According to r2SCAN+rVV10, β-AuSe in C2/m (remark: without scattering by electrons) has a lattice thermal conductivity along a at 300 K by the Boltzmann equation in r2SCAN of 2.22 W/(m K), a lattice thermal conductivity along b at 300 K by the Boltzmann equation in r2SCAN of 12.93 W/(m K), a lattice thermal conductivity along c at 300 K by the Boltzmann equation in r2SCAN of 6.08 W/(m K), a mean lattice thermal conductivity with one isotope of each element at 300 K by the Boltzmann equation in r2SCAN of 7.02 W/(m K) and a lattice thermal conductivity in its best direction at 300 K by the Boltzmann equation in r2SCAN of 12.93 W/(m K).

At the r2SCAN level, NiRh3O6 (nickel rhodium oxide) in P2/m shows a bulk modulus of 222 GPa.

According to AMSET without the carriers' screening of phonons (r2SCAN's bands fitted to HSE06's, with spin-orbit coupling), LiMg2GaSe4 (lithium magnesium gallium selenide) in Pmn21 (temperature: 900, bands: hse06, carriers: holes, doping: 19) has a Seebeck coefficient with 10¹⁹ holes per cm³ at 900 K by AMSET of 493 μV/K, a peak power factor with holes at 900 K by AMSET of 3.6 μW/(cm K²), a peak power factor with holes at 900 K by AMSET along the best axis of 4.6 μW/(cm K²), a ratio of the best axis's peak power factor with holes at 900 K by AMSET to the worst axis's at that doping of 1.7 and a peak figure of merit with holes at 900 K for an assumed lattice of 0.29.

According to r2SCAN, a (10-11) slab of HfRhSn intermetallic in P-62c has a surface energy of 1.56 J/m2.

According to r2SCAN+rVV10, BiScSe3 (bismuth scandium selenide) in P21/m has a bulk modulus of 38 GPa.

At the strained cells' levels (r2SCAN, without spin-orbit coupling) level, KCaBiCl6 in P21 (temperature: 900, bands: hse06, carriers: electrons, doping: 19) shows an electrons' deformation potential of 1.5 eV.

At the r2SCAN level, Zr3AlC4 (zirconium aluminum carbide) in Pm-3m shows an energy of formation of -0.49 eV/atom.

According to Boltzmann equation in r2SCAN, LuMgCrS4 (lutetium magnesium chromium sulfide) in Imma (remark: without scattering by spins) has a ratio of the best direction's lattice thermal conductivity to the worst's at 300 K by the Boltzmann equation in r2SCAN of 1.31, a lattice thermal conductivity in its worst direction at 300 K by the Boltzmann equation in r2SCAN of 8.08 W/(m K) and a mean lattice thermal conductivity in r2SCAN at 300 K of 9.37 W/(m K).

At the AMSET without the carriers' screening of phonons (r2SCAN's bands fitted to HSE06's, without spin-orbit coupling) level, Ag2Ga2TeSe3 in C2 (temperature: 600, bands: hse06, carriers: holes, doping: 19) shows a Seebeck coefficient with 10¹⁹ holes per cm³ at 600 K by AMSET of 403 μV/K, a peak power factor with holes at 600 K by AMSET of 11.1 μW/(cm K²), a peak power factor with holes at 600 K by AMSET along the best axis of 13.1 μW/(cm K²), a ratio of the best axis's peak power factor with holes at 600 K by AMSET to the worst axis's at that doping of 1.4 and a peak figure of merit with holes at 600 K for an assumed lattice of 0.45.

According to r2SCANh, Ag2HgSnTeSe3 in P1 has a volume of 29.5 Å³/atom.

At the HSE06 level, SrZnO2 (strontium zinc oxide) in Pmc21 shows a volume of 14.7 Å³/atom. When SrZnO2 (Pnma) is measured, the volume is 13.90 Å³/atom (diffraction).

According to HSE06, B3 AlSb (carriers: electrons) has an electron mass in HSE06, in the lightest direction of 0.35 mₑ, an electron mass in HSE06, in the heaviest direction of 0.35 mₑ, an assured density-of-states mass of the electrons in HSE06 of 1.36 mₑ, a complexity factor of the electrons in HSE06 of 7.7, an assured complexity factor of the electrons in HSE06 of 7.7 and a least vertical distance from the electrons' band to the next, near its edge, in HSE06 of 0.22 eV.

At the phonons at Γ and the response to a field (r2SCAN) level, HgCu2SiSe2S2 in C2 shows a static permittivity, as AMSET was given it of 14.6 and a polar phonon's effective energy of 16 meV.

At the r2SCAN+rVV10 level, Ag2HgSnS4 (silver mercury tin sulfide) in I-42m shows a volume of 24.3 Å³/atom.

According to r2SCAN+D4, Ga2SeS in P-3m1 has a bulk modulus of 33 GPa.

According to r2SCAN's bands fitted to HSE06's (with spin-orbit coupling), Y2O4 in C2/m has a band gap of the bands used, in HSE06 with spin-orbit coupling, negative for an overlap of 5.74 eV.